Computed values

crystal & space group & system & method & result & experimental value \\
\hline
MgZn$_5$Se$_6$ & #156 & - & DFT-PBEsol & crystal density 4.964 g/cm³; average distance from each atom to its closest neighbor 2.449 Å; a-axis length 4.015 Å; length of lattice vector c 19.77 Å; average Se-site bond length (4 nearest neighbors) 2.463 Å & - \\
Mg$_3$ZnSe$_2$Te$_2$ & #25 & - & DFT-r2SCAN & crystal density 3.979 g/cm³; average distance from each atom to its closest neighbor 2.590 Å; a-axis length 4.317 Å; b-axis length 8.713 Å; length of lattice vector c 6.119 Å; average Mg-site bond length (4 nearest neighbors) 2.680 Å & - \\
InGaAl2N3P & Ima2 & - & DFT-r2SCAN & crystal density 4.622 g/cm³; average distance from each atom to its closest neighbor 2.016 Å; a-axis length 6.899 Å; b-axis length 6.727 Å; length of lattice vector c 9.645 Å & - \\
PdAuAg$_2$In$_6$ & #3 & - & DFT-r2SCAN & crystal density 8.884 g/cm³; average distance from each atom to its closest neighbor 2.773 Å; a-axis length 5.900 Å; b-axis length 6.159 Å; length of lattice vector c 6.573 Å; interaxial angle β in the conventional cell 109.0 degrees & - \\
Pt$_4$NiAl$_2$Ge$_3$ & #38 & - & DFT-PBEsol & crystal density 12.68 g/cm³; average distance from each atom to its closest neighbor 2.568 Å; a-axis length 3.114 Å; b-axis length 4.363 Å; length of lattice vector c 21.41 Å; average Ge-site bond length (12 nearest neighbors) 2.796 Å & - \\
PuSb & #225 & ε$_{biax}$ = +2.25% in the (001) plane & DFT-PBEsol & crystal density 10.08 g/cm³; average distance from each atom to its closest neighbor 3.064 Å; shortest Sb–neighbor distance in the first coordination shell 3.064 Å; distance from Sb to its farthest first-shell neighbor 3.136 Å; out-of-plane strain normal to (001) -0.117 % & unstrained PuSb (fcc, Fm-3m): density = 9.86 g/cm³ \\
ordered GaTe$_{0.5}$Se$_{0.5}$ & #156 & - & r²SCAN+D3(BJ) & crystal density 5.259 g/cm³; average distance from each atom to its closest neighbor 2.496 Å; a-axis length 3.921 Å; length of lattice vector c 16.41 Å; average Ga-site bond length (4 nearest neighbors) 2.530 Å & - \\
L10 CoPt & #123 & - & DFT-PBEsol & crystal density 16.32 g/cm³; average distance from each atom to its closest neighbor 2.623 Å; a-axis length 2.656 Å; length of lattice vector c 3.664 Å; average Co-site bond length (12 nearest neighbors) 2.634 Å & a = 2.691, c = 3.684 Å (diffraction); CoPt (phase not stated): density = 15.74 g/cm³ (annealed, partially ordered) \\